At the HSE06 level, WMoAl10 in P312 shows a lowest optical phonon at the zone centre (negative if imaginary) of 135.2 cm⁻¹.
At the LDA level, RbCd2BO3Br2 in R32 shows a volume of 26 Å³/atom.
At the r2SCAN0 level, MgCu2SiS4 in Pmn2_1 (+1% biaxial strain in the (001) plane) shows a computed band gap of 4.0 eV. Measurements on unstrained MgCu2SiS4 (Pmn21) find a band gap of 3.2 eV (powder, UV/Vis/NIR diffuse reflectance).
According to r2SCAN+D4, Na2SiSeO6 in R3 has a static permittivity of 7.
According to HSE06, ordered Si0.125Ge0.875 in I-42m has a computed smallest direct gap of 1.116 eV.
At the r2SCAN level, Ta2Nb3TiC6 in P3m1 shows an energy of formation of -0.8 eV/atom.
According to sX-LDA, CaC2-II in C2/c has a computed band gap of 2.8 eV.
At the LDA level, Al4AsS3 in I4/mmm shows a volume of 17 Å³/atom.
According to MACE-MPA-0 (machine-learned potential), GaNbO4 in F-43m (remark: without LO-TO splitting) has a top optical phonon of 918 cm-1.
At the HSE06 level, InAl3AsSb3 in R3m shows a computed band gap of 1.1 eV.
At the LDA level, Rb4PbP2 in R-3m shows a volume of 39 Å³/atom.
According to LDA, CuInSe2 in P3m1 has an energy of formation of -0.4 eV/atom. Experimentally, CuInSe2 (I-42d) has a formation enthalpy of -200 kJ/mol, or -0.52 eV/atom.
At the PBE0 level, zinc-blende CdSe in F-43m (+2% biaxial strain in the (110) plane, other dimensions held) shows a computed smallest direct gap of 1.728 eV. In the lab, unstrained CdSe (sphalerite, F-43m) shows a band gap of 1.7 eV (300 K, direct).
At the SevenNet-l3i5 (machine-learned potential) level, Ge2Si in I4/mcm (remark: without LO-TO splitting) shows a top optical phonon of 164 cm-1.
At the HSEsol level, MnCuGa in P6_3/mmc (+0.8% biaxial strain in the (11-20) plane) shows a net moment of 1.3 μB/atom.
According to vdW-DF-C09, WGeSi in Fdd2 (remark: doubtful: it includes the strain energy of another functional's geometry) has an energy of formation of 0.0 eV/atom.